Crystal; Symmetry; Method; Remark; Result; measured
barium disilicate; P-3, No. 147; r²SCAN+rVV10; -; "shear modulus 18 GPa; Young's modulus 48 GPa"; -
LiCoSn; F-43m, No. 216; GGA-PBE; -; heat of formation 0.09 eV per atom; -
CaMgCu; Pnma, No. 62; GGA-PBE; -; B_0 40 GPa; -
RbRu4As3Se; I4/mmm, No. 139; the learned potential PET-MAD, at its own relaxed structure and not DFT's; -; "MLIP-optimized volume 22.30 Å^3/atom; energy of formation from structural optimisation using only a machine-learning force field -0.343 eV per atom; MLIP E_hull (MLIP-relaxed structure) 135 meV per atom"; -
RbAcS2; P6_3/mmc, No. 194; HSE06 hybrid DFT; -; cell volume per atom 33.0 Å^3/atom; -
lithium tungstate; R3, No. 146; GGA-PBE; -; heat of formation -2.27 eV per atom; Li2WO4 (trigonal, R-3): formation enthalpy -1604 kJ/mol
vanadium(III) fluoride; I4/mcm, No. 140; r²SCAN+U; -; heat of formation -3.18 eV per atom; VF3 (R-3c): formation enthalpy -1263 kJ/mol (quoted experimental enthalpy)
Mo5B3; I4/mcm; GGA-PBE; -; "density 8.97 g/cc; cohesive energy per atom 6.65 eV per atom; Fermi-level density of states 0.52 per eV per atom"; -
CaAgBr3; P-3m1, No. 164; G0W0 from r²SCAN; -; calculated direct–fundamental quasiparticle gap difference (G₀W₀, electron–hole interaction neglected) 0.00 eV; -
Os2TiGa; Fm-3m, No. 225; r2SCAN meta-GGA; -; heat of formation -0.44 eV per atom; -
Pr4Co3O10; I4/mmm; r²SCAN+U; 4f moments left out; magnetization M 0.29 μB per atom; -
Li2CdGe; P-3m1, No. 164; r2SCAN meta-GGA; -; heat of formation -0.33 eV per atom; -
CaMgSn; Pnma, No. 62; r2SCAN meta-GGA; -; "density 3.76 g/cc; signed distance to the hull of all other phases (positive above) -89 meV per atom; cohesive energy per atom 3.00 eV per atom; Fermi-level density of states 0.04 per eV per atom"; -
FeZrI4Br2; C2/m, No. 12; r²SCAN+U; -; heat of formation -0.95 eV per atom; -
TlNiCl3; P63/mmc; r²SCAN+U; -; cell volume per atom 24.2 Å^3/atom; -
IrCdIn2; Cmcm, No. 63; r2SCAN meta-GGA; -; "density 10.77 g/cc; cohesive energy per atom 3.42 eV per atom; Fermi-level density of states 0.33 per eV per atom"; -
LiFeAlSi; F-43m; r2SCAN meta-GGA; -; "density 4.10 g/cc; signed distance to the hull of all other phases (positive above) 146 meV per atom; cohesive energy per atom 3.76 eV per atom; Fermi-level density of states 0.57 per eV per atom"; -
inverse spinel nickel manganite; P4_122, No. 91; r2SCAN meta-GGA; -; cell volume per atom 10.4 Å^3/atom; NiMn2O4 (Fd-3m): volume 10.77 Å³/atom (diffraction)
kalsilite (KAlSiO4); P63; DD-r²SCANH; -; E_g^dir − E_g (DD-r2SCANH) 0.09 eV; -
KCd4P3; P4/mmm, No. 123; r2SCAN meta-GGA; -; cell volume per atom 25.0 Å^3/atom; KCd4P3 (R-3m): volume 24.20 Å³/atom (200 K, diffraction)
Sr3CaTiO6; I4mm; r2SCAN meta-GGA; -; cell volume per atom 14.7 Å^3/atom; -
sodium cuprate(III); C2/m, No. 12; r2SCAN meta-GGA; -; "density 4.32 g/cc; cohesive energy per atom 3.82 eV per atom"; -
MnPtIn; P6_3/mmc, No. 194; r2SCAN meta-GGA; -; magnetization M 1.40 μB per atom; -
Sc3Al; Pm-3m, No. 221; GGA-PBE; -; cell volume per atom 21.7 Å^3/atom; -
KCu3Te3; Immm, No. 71; r²SCAN+rVV10; -; "density 5.57 g/cc; signed distance to the hull of all other phases (positive above) 10 meV per atom; cohesive energy per atom 3.34 eV per atom; Fermi-level density of states 0.33 per eV per atom"; -
LiYTe2; R-3m, No. 166; HSE06 hybrid DFT; -; calculated minimum direct band gap 2.92 eV; -
CaLaV2O6; R32, No. 155; r2SCAN meta-GGA; the magnetic order is undecided; "highest magnetic moment on any atom 1.07 Bohr magnetons; saturation magnetisation μ_0M_s 0.00 T; magnitude of the spin polarization at the Fermi level 0.0 %; energetic preference for ferromagnetism over the lowest-lying alternative ordering -3 meV per magnetic atom"; -
TiMnPd; P4/nmm, No. 129; r2SCAN meta-GGA; -; "density 7.56 g/cc; signed distance to the hull of all other phases (positive above) 25 meV per atom; cohesive energy per atom 4.42 eV per atom; Fermi-level density of states 0.52 per eV per atom"; -
barium thorate; Imma, No. 74; HSE06 hybrid DFT; -; "calculated minimum direct band gap 5.12 eV; density 7.61 g/cc; signed distance to the hull of all other phases (positive above) 17 meV per atom"; BaThO3 (cubic perovskite, Pm-3m): density 7.63 g/cm³ (theoretical density)
Mn2FeCl6; C2/m, No. 12; r²SCAN+U; -; "density 2.94 g/cc; signed distance to the hull of all other phases (positive above) 1 meV per atom"; -
Mn4FeGe3; P-31m, No. 162; GGA-PBE; -; "highest magnetic moment on any atom 3.00 Bohr magnetons; saturation magnetisation μ_0M_s 1.40 T; magnitude of the spin polarization at the Fermi level 41 %; energetic preference for ferromagnetism over the lowest-lying alternative ordering 78 meV per magnetic atom"; Mn0.8Fe0.2Ge0.6 (alloy, P63/mcm): saturation moment per atom 1.469 μB (saturation moment per metal atom)
LiNiN; P-6m2, No. 187; GGA-PBE; -; heat of formation -0.06 eV per atom; -